Formula  Space group  measured  Method  Remark  Result
Ca2ScAu2  P4/mbm, #127  -  r2SCAN  -  permittivity at 633 nm (ε1) -9.3; permittivity at 633 nm (ε2) 15
Sm2EuBeO5  P21/c, #14  -  r2SCAN  -  formation energy -3.44 eV per atom
La4Ag3O4S4  I-42m, #121  -  r2SCAN  -  unscreened plasma energy of free electrons 1.35 eV; least unscreened plasma energy over polarisations 0.68 eV; lowest plasmon 0.84 eV; width of clear window above plasmon 1.26 eV; sunlight absorbed by an opaque piece 81 %; daylight through a 10 nm film 86 %
Ca4AuGe3  Pmm2, #25  -  r2SCAN  -  interband ε2 (3 eV) 9.9; interband ε2 (5 eV) 7.1
MgAu5Zn2  Fmm2  -  r2SCAN  -  resistivity times mean free path along worst axis 11.2 ×10⁻¹⁶ Ω m²
MgFe6Ge6  P6/mmm, #191  -  r2SCAN  -  elastic constant (C11) 238 GPa; elastic constant (C12) 71.9 GPa; elastic constant (C13) 55.6 GPa; elastic constant (C33) 303 GPa; elastic constant (C44) 53.4 GPa
KNaB2Cl8  R-3, #148  -  r²SCAN+rVV10  -  electron density of states mass 1.5 m_e; effective density of conduction states at 300 K 4.5e+19 per cm³; distance to the next conduction band 0.01 eV; hole mass 6.6 m_e; hole density of states mass 17 m_e; effective density of valence states at 300 K 1.8e+21 per cm³
L12 trititanium aluminide  -  Ti3Al (P63/mmc): volume 16.72 Å³/atom (300 K, diffraction)  r2SCAN  -  volume 16.6 Å³ per atom
Fe2Co3Ni  Cmmm, #65  -  r2SCAN  -  formation energy -0.10 eV per atom
Ti12In3Sb  Pmmm  -  r2SCAN  -  log moment slope with log volume 2.99; hydrostatic bulk modulus 107 GPa
K2YbMgBi2  P-4m2, #115  -  r²SCAN+rVV10  -  electron effective mass 0.40 electron masses
Sc3Fe2Ge4  P-1, #2  -  r2SCAN  -  resistivity times mean free path along worst axis 44.3 ×10⁻¹⁶ Ω m²
K3LiPu2O9  P-3m1, #164  -  r²SCAN+U  -  electrons per atom (filled shells, K 3p) 6.0; band centre from the valence band top (filled shells, K 3p) -11.44 eV; electrons per atom (filled shells, Pu 6d) 1.7; band centre from the valence band top (filled shells, Pu 6d) -3.29 eV; electrons per atom (filled shells, Pu 5f) 4.7; band centre from the valence band top (filled shells, Pu 5f) -2.04 eV
α-BaZn2P2  -  -  r2SCAN  -  formation energy -0.84 eV per atom
Zr3Cu2Zn4  Cccm, #66  -  r2SCAN  -  mean Bader basin volume (Zr) 15.3 Å³; mean Bader basin volume (Cu) 16.9 Å³; mean Bader basin volume (Zn) 17.1 Å³
PZO  Pnma, #62  PbZrO3 (Pbam): refractive index 2.2 (at 589 nm, greatest principal value), refractive index 2.16 (at 589 nm, least principal value)  r²SCAN shifted to the HSE06 gap+SOC  -  refractive index at 589 nm (along a) 2.51; refractive index at 589 nm (along b) 2.53; refractive index at 589 nm (along c) 2.54
SZO  P4/mbm, #127  -  r2SCAN  -  nearest neighbours (Zr–O) 2.09 Å; nearest neighbours (Sr–O) 2.62 Å
CaAgSn2  Cmcm, #63  -  r2SCAN  -  colour CIELAB (L*) 77; colour CIELAB (a*) 4; colour CIELAB (b*) -4; colour CIELAB (C*) 5
YPdAl11  C2/m  -  r2SCAN  -  permittivity at 633 nm (ε1) -27; permittivity at 633 nm (ε2) 29
Ba2TaO4  I4/mmm, #139  -  r²SCAN+rVV10  -  quadrupole coupling size (Ta) 1154 MHz; highest NQR line (Ta) 247 MHz
Mg4GaSn3  P4/mmm, #123  -  r2SCAN  -  shear modulus 13.2 GPa; Young's modulus 36.4 GPa; Poisson ratio 0.38; density 4.87 g/cm³; hydrostatic bulk modulus 51.2 GPa; universal anisotropy index 0.75
NH4H2PO2  Cmme, #67  -  r²SCAN+rVV10  -  electrons per atom (filled shells, N 2p) 4.3; band centre from the valence band top (filled shells, N 2p) -6.61 eV; electrons per atom (filled shells, H 1s) 0.7; band centre from the valence band top (filled shells, H 1s) -5.55 eV; electrons per atom (filled shells, P 3p) 1.9; band centre from the valence band top (filled shells, P 3p) -4.87 eV
SrBi5O9  P1, #1  -  r²SCAN+rVV10 shifted to the HSE06 gap  -  refractive index at long wavelengths 2.39; electronic permittivity 5.73; refractive index at 589 nm 2.34; birefringence at long wavelengths 0.293; birefringence at 589 nm 0.250; onset of direct absorption at 1 per μm 1.61 eV
TmBi2O4I  P4/mmm, #123  -  GW (G0W0@r²SCAN)  4f levels left out  calculated band gap 2.77 eV